Compound & Symmetry & System & Theory & Remark & Atomic volume [Å³/atom] & observed \\
\hline
PtAg$_3$ & Pm$\bar{3}$m & - & LDA & - & 15.7 & - \\
LiGaC & F$\bar{4}$3m & - & PBEsol & - & 10.0 & - \\
MgZn$_5$O$_6$ & P$\bar{3}$m1 & 6 GPa & mBEEF & - & 9.6 & - \\
CdSiN$_2$ & I$\bar{4}$2d & 15 GPa & PBEsol & - & 11.0 & - \\
SrZn$_3$In & I4mm & - & PBEsol & - & 21.4 & - \\
Na$_2$HfTeO$_6$ & R$\bar{3}$ & - & r2SCAN & - & 11.9 & - \\
Ag$_2$Se (silver selenide) & Cmcm & - & r2SCAN & - & 22.9 & Ag2Se (P212121): volume 19.80 Å³/atom (diffraction) \\
Be2SnSiAs4 & I-4 & -1.6% biaxial strain in the (110) plane & r²SCAN+rVV10 & - & 19.9 & - \\
Ru (ruthenium) & Pm$\bar{3}$n & - & r²SCAN+rVV10 & - & 13.8 & Ru (P63/mmc): volume 13.55 Å³/atom (diffraction) \\
SrRu$_2$O$_6$ & P$\bar{3}$1m & under biaxial strain of -3% in the (0001) plane & PBEsol & - & 13.3 & - \\
Zr$_2$AgIn & Pmmm & - & LAK & - & 22.3 & - \\
InN & F-43m & -2.4% uniaxial strain along [111] & r2SCAN & - & 15.5 & unstrained InN (P63mc): volume 15.39 Å³/atom (diffraction) \\
CaNi$_4$S$_4$O$_4$ & C2/m & - & PET-OMat-S (machine-learned potential) & doubtful: it relaxed to a cell whose proportions differ from the given one's by over 8% & 14.7 & - \\
HfAlC$_2$ & P4/mmm & - & r2SCAN & - & 11.5 & - \\
NiZrO$_3$ & R$\bar{3}$ & under biaxial strain of +0.5% in the (10$\bar{1}$0) plane & MACE-MPA-0 (machine-learned potential) & - & 11.9 & - \\
WCo & Pmma & - & PBEsol & - & 12.7 & - \\